We ran MACE-MPA-0 (machine-learned potential) on MgSiO3 (magnesium metasilicate) (space group R3c, rhombohedral) (uniaxial strain ε = -0.8% along [1-100]) and found that its volume is 8.6 Å³/atom. In the lab, unstrained MgSiO3 (Pbca) shows a volume of 10.39 Å³/atom (diffraction).
When face-centered cubic erbium metal is calculated with WC, the net magnetic moment is 2.15 μB/atom. In the lab, Er (phase not stated) shows a saturation moment per atom of 9.1 μB (at ~0 K, easy axis 30° to c).
We ran LAK on ZrSe2 (space group P42/nmc) (remark: doubtful: it includes the strain energy of another functional's geometry) and found that its formation energy is -1.18 eV/atom.
We ran PET-MAD-S 1.6 (machine-learned potential) on beta-digallium triselenide (ε_biax = -1.5% in the (001) plane) and found that its volume is 24.6 Å³/atom. In experiments on unstrained Ga2Se3 (Cc), the volume is 24.56 Å³/atom (diffraction).
We ran SevenNet-0 (machine-learned potential) on rock-salt tantalum monocarbide and found that its bulk modulus is 319 GPa. Experiment gives it a bulk modulus of 283 GPa (rock salt, single crystal, from measured single-crystal elastic constants).
We ran SCAN on Sb4Ga3As7 (space group R3m, rhombohedral) and found that its density of states within about 0.4 eV of the Fermi level is 0.264 states/eV per atom.
We ran MACE-MPA-0 (machine-learned potential) on ordered Mg0.8Cd0.2O (space group I4/m, tetragonal) and found that its bulk modulus is 142 GPa.
When ordered Ga0.8Al0.2As (space group I-4, tetragonal) (ε_biax = -0.8% in the (001) plane) is calculated with HSE06, the computed band gap is 1.63 eV. When Ga0.8Al0.2As (alloy, F-43m) is measured, the band gap is 1.76 eV (film, low temperature, -400 mV bias, photocurrent onset).